Computed values

Au in I4/mmm by PBEsol -> V/N 17.4 Å3/atom; vs experimental value: Au (Fm-3m): volume 16.96 Å³/atom (diffraction)